First-principles data

[PBEsol] Ba2CdAsBi [Cmc21], C substituting for As, 1 in 6: calculated HOMO-LUMO gap = 0.000 eV
[PBEsol] fcc Pd: V/N = 15 Å³ per atom [measured: volume = 14.71 Å³/atom (diffraction)]
[SevenNet-l3i5 (machine-learned potential)] orthorhombic MnTmO₃: V/N = 11 Å³ per atom
[r2SCAN] CoPd3Ni3 [R3m], (11-20) surface, 5.2 Å film: electron work function = 4.5 eV
[HSE06] ZrTiGe2O8 [Cm]: calculated widest DOS gap near the Fermi level EF = 4.695 eV, calculated HOMO-LUMO gap = 4.695 eV
[PBEsol] In₂Ir [I4/mcm, no. 140], (100) surface plane, 12.8 Å film: electron work function = 4.1 eV
[LDA] post-perovskite MgGeO₃, Mo_Ge, 1 in 6 (remark: doubtful: differences from other cells or methods may come from unequal k-meshes, smearings or other settings): maximum site-projected spin moment = 1.411 μ_B
[HSE06] CaMg5Y4 [P4/mmm], neutral Y vacancy (8-fold site), 40-atom cell, from the pure elements (remark: doubtful: it includes the strain energy of another functional's geometry): formation enthalpy = 2.0 eV
[HSE06] SnAuSb₂ [Cmmm, no. 65], (100) surface plane, 11.8 Å film: electron work function = 4.1 eV
[LDA] PdNiY₂Si [Cm, no. 8] (remark: doubtful: it includes the strain energy of another functional's geometry): mixing energy relative to Y₂Ni₂Si and Y₂Pd₂Si in the Immm structure = 2.093 meV atom⁻¹
[r2SCAN+SOC] L12 Cu₃Pt, Lu_Pt, 1 in 8: near-Fermi-level density of states (DOS, window half-width ≈ 0.4 eV) = 0.374 states/eV per atom
[MS-PBEl] SnPd₆Sb₂ [P-62m, no. 189], (10-10) surface plane, 12.9 Å film: calculated VBM–CBM gap = 0.0 eV
[PBEsol] Ni₃Fe₂Mn [P4/mmm, no. 123], (101) surface plane, 7.2 Å film (remark: doubtful): mean NN distance = 2.413 Å, extent of the slab's atomic coordinates along the surface normal = 6.235 Å, shortest interatomic distance = 2.352 Å
[r2SCAN+D3(BJ)+SOC] HgNa₃F₆ [R3, no. 146] (remark: doubtful: the average over energy may be far from the value at the Fermi level itself, and can even change the other way): near-Fermi-level density of states (DOS, window half-width ≈ 0.4 eV) = 0.550 states/eV per atom
[PBEsol] Sr2O5I [C2], (100) surface, 4.5 Å film: electron work function = 3.2 eV
[r2SCAN] Ta₂LaN₄ [Cmcm, no. 63], Lu_La, 1 in 6: substitution energy = -0.3 eV
[HISS] Pb₆Se₅Te [C2/m, no. 12], (010) surface plane, 19.6 Å film: electron affinity = 4.0 eV
[r2SCAN+D3(BJ)] AuMgF₅ [P-1, no. 2], neutral v_Mg, 28-atom cell: calculated widest DOS gap near the Fermi level EF = 2.025 eV, calculated HOMO-LUMO gap = 0.000 eV
[SOGGA11] stannite ZnCu₂GeS₄, Cr_Ge, 1 in 5: total spin moment per cell = 1.999 μ_B, maximum site-projected spin moment = 2.069 μ_B
[r2SCAN] InCs₂F₅ [P4/mmm, no. 123], neutral v_F (5-fold site), 32-atom cell, from the pure elements: formation enthalpy = 5.2 eV
[BEEF-vdW] PdTl2 [I4/mcm], Pt substituting for Pd, 1 in 8: near-Fermi-level density of states (DOS, window half-width ≈ 0.4 eV) = 0.431 states/eV per atom
[r2SCAN] Fe₂LaSi, thin (11-20)-oriented layer, about 8 Å thick (on the ordered crystal's own axes), with Os for the outermost Fe (remark: doubtful): electron work function = 3.2 eV
[LDA] Ag₂HPS₄ [P1, no. 1], Ge_P, 1 in 4 (remark: doubtful: it includes the strain energy of another functional's geometry): substitution energy = 0.4 eV
[LDA] AlAu₂Sr₂ [Fdd2, no. 43], (100) surface plane, 10.8 Å film (remark: doubtful: it includes the strain energy of another functional's geometry): surface formation energy = 1.0 J/m^2
[optB88-vdW] SrCu2Al3 [Cmcm], neutral Cu interstitial, 24-atom cell: near-Fermi-level density of states (DOS, window half-width ≈ 0.4 eV) = 0.240 states/eV per atom
[r2SCAN] W₇Ta [R-3m, no. 166], neutral v_W (site 3 of 3), 32-atom cell, W-rich: formation enthalpy = 4.5 eV
[optB88-vdW] Ba₅SSe₄ [Immm, no. 71], Cl_Se (site 2 of 2), 1 in 20 (remark: doubtful: it includes the strain energy of another functional's geometry): substitution energy = 0.1 eV
[rVV10] BiSb₅Se₆Te₃ [Cm, no. 8]: formation energy from the elements = -0.2 eV atom⁻¹
[PBEsol] γ-Nb₄N₃ [I4/mmm, no. 139], Ag_Nb (5-fold site), 1 in 20: near-Fermi-level density of states (DOS, window half-width ≈ 0.4 eV) = 0.414 states/eV per atom
[PET-OMat-S (machine-learned potential)] Al₆In₂P₅As₃ [P3m1, no. 156], neutral v_P (site 3 of 5), 48-atom cell, from the pure elements: formation enthalpy = 2.0 eV
[HSEsol] SnInZr [Cmcm, no. 63], (001) surface plane, 8.3 Å film: electron work function = 4.1 eV
[HSE06] Pd6Ag5Bi [Cmmm] (remark: doubtful: it includes the strain energy of another functional's geometry): formation energy from the elements = -0.2 eV atom⁻¹